* ScHfIrPd (F-43m), (110) surface, 9.2 Å film: r2SCAN+SOC WF 3.92 eV
* Al5Rh4Nb(110) surface (P4/mmm, #123), 4.2 Å thin film: r2SCAN+D3(BJ) (remark: doubtful: the k-mesh, or the interpolation on it, may be too coarse) WF 4.61 eV
* CaNi4Sb2 (P42/mnm), (100) surface, 7.5 Å film: r2SCAN meta-GGA WF 4.26 eV
* Pd3Pt4Fe2(001) surface (C2/m, #12), 15.4 Å thin film: DFT (PBEsol) WF 4.88 eV
* NiTiHf2(110) surface (P4/mmm, #123), 8.8 Å thin film: SG4 WF 3.77 eV
* MnPt2Al, (110) film, about 12 Å thick: DFT (PBEsol) (remark: not the ground state) WF 4.75 eV
* CuPt2Hf(100) surface (Pmmn, #59), 9.1 Å thin film: BEEF-vdW WF 4.98 eV
* NiRhMo2(110) surface (Pmmm, #47), 4.4 Å thin film: r2SCAN+rVV10 WF 4.92 eV
* Rh3MnTi4(110) surface (P4/mmm, #123), 10.5 Å thin film: mBEEF WF 4.42 eV
* BiZrHfSb(11-20) surface (P-3m1, #164), 10.3 Å thin film: HSE06 hybrid DFT WF 3.94 eV
* SnSi3CGe3(010) surface (Amm2, #38), 20.6 Å thin film: BEEF-vdW WF 4.74 eV
* Ga2Ni2Ca(100) surface (P4/nmm, #129), 8.2 Å thin film: r2SCAN meta-GGA WF 3.91 eV
* ZrIrP (P-62m), (10-10) surface, 11.0 Å film: HSE06 hybrid DFT WF 3.18 eV
* Ca2MgCu4 (I4/mcm), (101) surface, 6.0 Å film: r2SCAN meta-GGA WF 3.42 eV
* AlB2-type Ga2Ba(11-20) surface (P6/mmm, #191), 13.1 Å thin film: r2SCAN meta-GGA WF 3.12 eV
* Pd4Pt4Mg(110) surface (I4/mmm, #139), 11.8 Å thin film: r2SCAN meta-GGA WF 5.40 eV
* monoclinic VTe2 (C2/m), sheet, 1 layer: r2SCAN+D3(BJ) WF 4.99 eV [experiment: VTe2 (P-3m1): work function = 4.7 eV (film, 1 layer, (001) face, 300 K, synchrotron photoemission)]
* WIr2In (P4/mmm), (110) surface, 16.1 Å film: OFR2 WF 4.57 eV
* CrCu2Se4, Bi_Cu center in a sheet, 1 of 8 replaced: DFT-LDA WF 5.09 eV
* InRu2Ta(110) surface (P4/mmm, #123), 4.5 Å thin film: HSEsol (remark: doubtful) WF 4.65 eV
* CuBaSi(001) surface (P2_13, #198), 9.8 Å thin film: r2SCAN+SOC WF 2.85 eV
* Ni3Cu2Ga (Cmmm), (100) surface, 7.3 Å film: DFT (PBEsol) WF 4.91 eV
* In3CuRh2La3(10-10) surface (P-62m, #189), 13.0 Å thin film: HSE06 hybrid DFT (remark: doubtful) WF 2.62 eV
* GaNi8Pt2(001) surface (C2/m, #12), 10.9 Å thin film: HSE06 hybrid DFT WF 4.48 eV
* PdIr2Fe(11-20) surface (R3m, #160), 8.1 Å thin film: SOGGA WF 4.72 eV
* InMgCa(100) surface (P4/nmm, #129), 13.4 Å thin film: r2SCAN meta-GGA WF 3.26 eV
* Al5Ir4Nb(110) surface (P4/mmm, #123), 4.2 Å thin film: HSE06 hybrid DFT WF 4.79 eV
* uranium trisilicide (USi3) (Pm-3m, #221), (111) slab, 11.5 Å thin film: LDA+SOC WF 4.04 eV
* Nb6Mo5Ru (Immm), (001) surface, 6.8 Å film: r2SCAN meta-GGA WF 4.67 eV
* CuPt2Co2(110) surface (Imm2, #44), 8.5 Å thin film: HISS (remark: doubtful: the run may have ended in a false, metastable or unconverged electronic or spin state) WF 4.93 eV
* AlAg(001) surface (Pmmn, #59), 18.9 Å thin film: DFT (PBEsol) WF 4.19 eV
* SrIrGe3 (I4mm), (100) surface, 11.1 Å film: r2SCAN meta-GGA WF 3.95 eV